| Crystal | Symmetry | System | Method | Remark | Result | experiment |
|---|---|---|---|---|---|---|
| La2AgN | Cmcm | neutral N monovacancy | DFT-r2SCAN | - | total magnetic moment difference (cell with one vacancy minus perfect cell) 1.8 μ_B | - |
| TaSn2 | Fddd | - | DFT (LDA) | - | mean atomic volume 21.3 Å3/atom | volume = 22.04 Å³/atom (diffraction) |
| Mg15BeNb32O96 | C2 | - | DFT-HSE06 | - | calculated Eg^SOC 5.14 eV | - |
| SrNi4O8(01-12) | R-3m | - | r2SCAN+U | - | surface formation energy 0.84 J/m² | - |
| Mg2Cd3TeS4 | I-4m2 | Bi on S's site | r2SCAN+rVV10, against HSE06's band edges | - | donor ionization energy 1.56 eV; acceptor CTL w.r.t. VBM 0.92 eV; deepest defect level measured from the nearest band edge 0.86 eV | - |
| BaAu3Si | I4mm | (112) surface | DFT-r2SCAN | on the Si side of (112), O next to Ba, H to Ba and Si | Ea(H2O* dissociation, r2SCAN) 0.80 eV; H2O dissociation barrier starting from the gas-phase molecule at the r2SCAN level 0.04 eV; transition-state (TS) energy for H2O splitting at the r2SCAN level 0.04 eV | - |
| Ga2BiP | I-42d | interstitial Co | r2SCAN+rVV10 | - | V(host + one Co atom) − V(host) 12.3 Å3; change in total magnetic moment of the cell on adding one Co atom 1.13 μ_B | - |
| B3 beryllium selenide | - | - | DFT-HSE06 | - | calculated Eg (direct) 5.34 eV | smallest direct gap = 5.5 eV (zincblende, direct gap at zone centre) |
| inverse spinel zinc orthostannate | Imma | gap: HSE06, wavelength: 589, thickness: 500 | r2SCAN with independent particles and HSE06's gap, at long wavelengths | - | n(0) (IPA) 1.93; long-wavelength birefringence in the independent-particle approximation 0.036 | Zn2SnO4 (Fd-3m): refractive index = 2 |
| NdVGe3(30-31) | P63/mmc | - | DFT-r2SCAN | - | surface formation energy 1.24 J/m² | - |
| LuCo3 | Pm-3m | - | DFT-r2SCAN | - | formation enthalpy 0.11 eV atom⁻¹ | - |
| Sc7Ni2Te2 | Imm2 | - | r2SCAN+rVV10 | the magnetic order is undecided | maximum atomic magnetic moment μ_max 0.09 μ_B; μ0M 0.03 T; Fermi-level spin polarization magnitude 8 %; energy of the lowest non-ferromagnetic order relative to the ferromagnetic state 1 meV per magnetic atom | - |